Simulation summary

When CoNi$_{8}$Cu$_{6}$ (P$\bar{3}$m1, no. 164) is calculated with r2SCAN, the formation energy is 0.0 eV/atom.

We ran r²SCAN+rVV10 on CsCo$_{3}$Ge$_{4}$ (R$\bar{3}$m, no. 166) and found that its formation energy is -0.1 eV/atom.

We ran r2SCAN on LaNb$_{3}$O$_{9}$ (Pnma, no. 62) and found that its formation energy is -3.1 eV/atom.

We ran r2SCAN on TaAs$_{2}$ (C2/m, no. 12) and found that its formation energy is -0.5 eV/atom.

When Mg$_{30}$HgZnSe$_{31}$ (Pm, no. 6) is calculated with r²SCAN+rVV10, the formation energy is -1.4 eV/atom.

We ran HSE06 on RaGe$_{2}$O$_{5}$ (P$\bar{1}$, no. 2) and found that its formation energy is -2.0 eV/atom.

We ran r2SCAN on Zr$_{2}$Nb$_{3}$AlGeSi$_{2}$ (Pnma, no. 62) and found that its formation energy is -0.8 eV/atom.

When Pd$_{2}$AuSe$_{6}$ (R$\bar{3}$, no. 148) is calculated with r²SCAN+rVV10, the formation energy is -0.2 eV/atom.

When beta-MgMoO$_{4}$ is calculated with r2SCAN, the formation energy is -2.5 eV/atom. As measured, it has a formation enthalpy of -1400 kJ/mol (298 K, Kubaschewski's thermochemical tables).

We ran r²SCAN+rVV10 on B$_{2}$AsP (P3m1, no. 156) and found that its formation energy is -0.3 eV/atom.

When Be$_{2}$SnGe$_{2}$As$_{2}$Te (P$\bar{4}$m2, no. 115) is calculated with r²SCAN+rVV10, the formation energy is -0.2 eV/atom.

We ran r2SCAN on RbLa$_{3}$Hf$_{4}$Sb$_{2}$Te$_{2}$O$_{24}$ (P1, no. 1) and found that its formation energy is -2.7 eV/atom.

We ran r2SCAN on Zr4Co7Sn4 (R3m) and found that its formation energy is -0.4 eV/atom.

When Cr8V3O18 (P1) is calculated with HSE06, the formation energy is -2.4 eV/atom.

We ran r2SCAN on La$_{2}$CdPdO$_{6}$ (P2$_{1}$/c, no. 14) and found that its formation energy is -2.3 eV/atom.

When Co$_{2}$Ni$_{2}$Pt (I4/mmm, no. 139) is calculated with r2SCAN, the formation energy is 0.0 eV/atom.

We ran r2SCAN on ScNb$_{3}$O$_{6}$ (P6$_{3}$/mcm, no. 193) and found that its formation energy is -3.0 eV/atom.

When ScZr$_{2}$C$_{2}$N (P$\bar{3}$m1, no. 164) is calculated with r2SCAN, the formation energy is -1.2 eV/atom.

When RbTlCa$_{6}$Nb$_{16}$O$_{32}$ (P2, no. 3) is calculated with r2SCAN, the formation energy is -2.8 eV/atom.

We ran r2SCAN on BaHfGe$_{2}$O$_{7}$ (P2$_{1}$/c, no. 14) and found that its formation energy is -2.7 eV/atom.

We ran r2SCAN on SrC$_{2}$-II (C2/c, no. 15) and found that its formation energy is -0.1 eV/atom. When SrC2 (tetragonal, I4/mmm) is measured, the formation enthalpy is -75 kJ/mol (298.15 K).

When Mo2AlGe2 (P4/mbm) is calculated with r2SCAN, the formation energy is 0.1 eV/atom.

We ran r2SCAN on Lu$_{2}$AgO$_{3}$(OH) (P2$_{1}$/m, no. 11) and found that its formation energy is -2.6 eV/atom.

When Y2Ge3Te6 (C2/m) is calculated with r²SCAN+rVV10, the formation energy is -0.7 eV/atom.

We ran r²SCAN+rVV10 on wurtzite ZnTe (P6$_{3}$mc, no. 186) and found that its formation energy is -0.5 eV/atom. When ZnTe (F-43m) is measured, the formation enthalpy is -30 kcal/mol (298 K).

When Nb$_{4}$O$_{5}$ (P4$_{2}$/nmc, no. 137) is calculated with r²SCAN+rVV10, the formation energy is -2.5 eV/atom.

When LiCu3I4 (Pnma) is calculated with HSE06+D3, the formation energy is -0.5 eV/atom.

We ran r2SCAN on Ba$_{4}$NiO$_{5}$ (I4/m, no. 87) and found that its formation energy is -2.2 eV/atom.

When Y$_{3}$Ge$_{4}$ (Cmcm, no. 63) is calculated with r²SCAN+rVV10, the formation energy is -0.9 eV/atom.

When CdTe is calculated with HSE06, the formation energy is -0.6 eV/atom. In experiments on it, the formation enthalpy is -92.5 kJ/mol (single crystal, 298 K).

When α-SnSe (Pnma, no. 62) is calculated with rev-vdW-DF2, the formation energy is -0.5 eV/atom. Measurements on it find a formation enthalpy of -21.7 kcal/mol (298 K, hot-zone calorimetry).

When Sc3V6C8 (P31m) is calculated with r2SCAN, the formation energy is -0.6 eV/atom.